DD-r2SCANH with spin-orbit coupling predicts that SnP<sub>2</sub>Se<sub>3</sub>S<sub>3</sub> (space group R3, #146) has a calculated band gap of 1.74 eV.

r2SCAN meta-GGA gives Sc<sub>4</sub>NiIr<sub>2</sub> (space group R-3m, #166) a formation energy of -0.86 eV/atom.

r2SCAN meta-GGA predicts that the (0001) face of Si<sub>2</sub>O<sub>3</sub> (disilicon trioxide) (space group P-62c, #190) has a surface energy of 1.67 J/m2.

r2SCAN meta-GGA predicts that Sc4RuGa3 (space group P4/mmm) has a magnetic moment of 0.00 μB/atom.

PBE0 predicts that Mg<sub>3</sub>Nb<sub>2</sub>O<sub>8</sub> (space group P2/c, #13) has a calculated band gap of 5.74 eV.

r2SCAN meta-GGA predicts that GaAl<sub>3</sub>N<sub>4</sub> (space group Cm, #8) has a lattice thermal conductivity in its best direction at 300 K by the Boltzmann equation in r2SCAN of 173.15 W/(m K) and a rise in the lattice thermal conductivity in r2SCAN at 300 K with one isotope of each element of 3.8 %.

HSE06 hybrid DFT gives K<sub>2</sub>Cd<sub>2</sub>Te<sub>3</sub> (space group C2/c, #15) a calculated band gap of 2.02 eV. Measurements on K2Cd2Te3 (P21/c) find a band gap of 1.93 eV (optical).

HSE06 hybrid DFT predicts that NiSiO<sub>3</sub> (nickel metasilicate) (space group C2/c, #15) has a free path beyond which half of the heat is carried at 300 K by the Boltzmann equation in HSE06 of 12.4 nm and a share of the heat-carrying phonons' scattering that is by four-phonon collisions at 300 K by the Boltzmann equation in HSE06 of 13.9 %.

r2SCAN+U predicts that Cu<sub>2</sub>Pd<sub>3</sub>O<sub>8</sub> (space group C2/m, #12) has a shear modulus of 57 GPa and a Young's modulus of 150 GPa.

phonons alone in r2SCAN, at 300 K gives Lu4Cu3ZnSn4 (space group P-43m) a mean free path of electrons at 300 K in r2SCAN of 17.2 nm.

r2SCAN meta-GGA predicts that Sc<sub>3</sub>Hf<sub>4</sub>Ir<sub>4</sub>Pt<sub>3</sub>Sb<sub>7</sub> (space group Imm2, #44) has a magnetic moment of 0.00 μB/atom.

HSE06 hybrid DFT predicts that LaSbSiO<sub>6</sub> (space group P-6c2, #188) has a calculated band gap of 5.69 eV.

r2SCAN+rVV10 predicts that the TlAuS<sub>2</sub>(100) surface (space group I-42d, #122) (remark: perhaps lowered by a distortion) has a surface energy of 0.42 J/m2.

r2SCAN meta-GGA gives BaAu2GeS4 (space group I222) a density-of-states mass of the electrons of 0.35 mₑ, a density-of-states mass of the holes of 0.70 mₑ, an electrons' least distance to the next band, among the states near their edge of 1.49 eV, an electron mass in the lightest direction of 0.28 mₑ, an electron mass in the heaviest direction of 0.42 mₑ and a distance from the electrons' edge to the other spin's of 0.00 eV.

r2SCAN meta-GGA gives Li<sub>2</sub>Ir (space group P6/mmm, #191) a bulk modulus of 89 GPa.

HSE06 hybrid DFT predicts that W<sub>3</sub>MoTe<sub>8</sub> (space group P6<sub>3</sub>/mmc, #194) has a magnetic moment of 0.00 μB/atom.